| Compound | Symmetry | System | experiment | Functional | Remark | Result |
|---|---|---|---|---|---|---|
| Be2CdZnO4 | P3m1, trigonal | - | - | r²SCAN | doubtful | static dielectric constant ε0 12.3 |
| TiAuZnAl | F-43m, cubic | - | - | HSE03+SOC | without LO-TO splitting | highest optical phonon frequency at Γ 231 1/cm |
| CuPt4 | I4/m, tetragonal | +1.6% biaxial strain in the (001) plane, other dimensions held | - | HSE06 | - | calculated E_gap 0.00 eV |
| ordered Zr2As0.5P0.5 | Imma, orthorhombic | - | - | r²SCAN | - | calculated E_gap 0.00 eV |
| ordered In0.5Ga0.5P | Cm, monoclinic | - | In0.5Ga0.5P (alloy, F-43m): highest zone-centre phonon 372 cm⁻¹ (infrared transmission) | r²SCAN | without LO-TO splitting | highest optical phonon frequency at Γ 357 1/cm |
| Ta2NbIrNi2 | I4mm, tetragonal | - | - | HISS | - | V/N 14.6 Å³/atom |
| Co3Si | P63/mmc, hexagonal | +2.4% uniaxial strain along [0001] | - | PET-MAD-S 1.6 (machine-learned potential) | - | E_strained − E_unstrained 6.766 meV atom⁻¹; σ_uniaxial (tensile > 0) 8.942 GPa |
| PdAuSn4 | P4/mmm | - | - | MACE-MPA-0 (machine-learned potential) | - | compression modulus 71 GPa |